Simulation summary

## elpasolite BiAgCs$_2$Br$_6$
GGA-PBEsol results
volume: 35.1 Å3/atom

## hexagonal Sn in P6$_3$/mmc
SevenNet-0 (machine-learned potential) results
volume: 36.7 Å3/atom
experimental value: Sn (I41/amd): volume 27.05 Å³/atom (diffraction)